Formula; Symmetry; Theory; Remark; Result; experiment
beryllium antimonide BeSb2; C2221, #20; r2SCAN; -; mean atomic volume 28.4 A^3/atom; -
NbWO5(OH); P1; r2SCAN+rVV10; -; mean atomic volume 11.6 A^3/atom; -
KCdSb; P63/mmc; r2SCAN; -; "density 4.37 g/cc; energy relative to competing phases 9 meV atom⁻¹; cohesive energy 2.01 eV per atom"; -
cesium lithium aluminum bromide Cs2LiAlBr6; Fm-3m, #225; LDA; -; "reflectance at a wavelength of 58.4 nm from time-dependent density functional theory 8.1 %; reflectance at a wavelength of 30.4 nm from time-dependent density functional theory 0.40 %; inverse absorption coefficient α⁻¹ at 58.4 nm from time-dependent density functional theory 15.5 nm; inverse absorption coefficient α⁻¹ at 30.4 nm from time-dependent density functional theory 114.6 nm; optical penetration depth at 30.4 nm divided by that at 58.4 nm 7.4"; -
Nb6PtCd intermetallic; Pm-3, #200; derived from r2SCAN and from Eliashberg theory (on PBEsol's linear response); -; thermodynamic critical magnetic field at 0 K 372 mT; -
palladium zirconium chloride PdZrCl6; C2/m, #12; HSE06+D3; -; magnetization M 0.00 μB per atom; -
dicalcium germanide; Pnma, #62; r2SCAN; -; mean atomic volume 27.8 A^3/atom; Ca2Ge (P63mc): volume 31.39 Å³/atom (diffraction)
cesium silver bismuth chloride double perovskite; Fm-3m, #225; r2SCAN+rVV10; -; calculated E_gap 2.13 eV; band gap 2.77 eV (double perovskite)
lithium copper arsenide Li2CuAs; F-43m, #216; r2SCAN; without LO-TO splitting; highest optical phonon frequency at Γ 401 cm⁻¹; -
tetragonal AuCl3Cs perovskite; I4/mmm, #139; the Wannier-Mott model (on r2SCAN's masses and permittivity); -; "exciton Bohr radius (Wannier-Mott model) 36.6 Å; Wannier-Mott exciton binding energy 0.024 eV"; -
lithium beryllium germanide Li2BeGe; R3m, #160; PBEsol; -; formation energy -0.23 eV per atom; -
sodium barium phosphide Na2BaP2; I4/mmm, #139; r2SCAN; -; mean atomic volume 24.8 A^3/atom; -
CsCl-type tin(II) telluride; -; r2SCAN+rVV10; -; magnetization M 0.00 μB per atom; -
potassium thallium indium telluride K2TlInTe4; I-42m, #121; r2SCAN; -; high-frequency dielectric constant 8.25; -
HgTlSb; P63/mmc; r2SCAN+rVV10; -; magnetization M 0.00 μB per atom; -
AgReO4; I41/a; r2SCAN+rVV10; -; effective mass of electrons 1.24 mₑ; -
AsOBr; P21; HSE06; -; calculated E_gap 3.96 eV; -
CaPo2SbY2; P-3m1, #164; r2SCAN; -; "minimum over directions of the r2SCAN phonon-limited resistivity ρ at 300 K 24.12 μΩ cm; r2SCAN electrical resistivity anisotropy ratio (max/min) 4.31; phonon-limited resistivity at 77 K from the Ziman formula (r2SCAN) 5.99 μΩ cm; temperature coefficient of the phonon-limited resistivity at 300 K in r2SCAN 0.351 % per K; Drude momentum relaxation time at T = 300 K calculated with r²SCAN 17.3 fs; intraband plasma energy at the r2SCAN level 2.95 eV"; -
LaTh; P4/mmm; r2SCAN; -; "density 9.11 g/cc; energy relative to competing phases 65 meV atom⁻¹; cohesive energy 4.86 eV per atom; Fermi-level density of states 1.57 per eV per atom"; -
Ta2MoFe; Fm-3m; r2SCAN; -; magnetization M 0.00 μB per atom; -
actinium niobium oxide AcNbO4; I41/a, #88; r2SCAN+rVV10; -; mean atomic volume 15.1 A^3/atom; -
rhombohedral antimony triselenide; -; a symmetry test for polarity (on r2SCAN+rVV10's structure); -; ideal switching field 0.0 MV/cm; -
S2Sc2Te; Immm, #71; HSE06; -; calculated E_gap 1.61 eV; -
bismuth titanium molybdenum oxide Bi2TiMoO8; C2, #5; HSE06; without LO-TO splitting; highest optical phonon frequency at Γ 874 cm⁻¹; -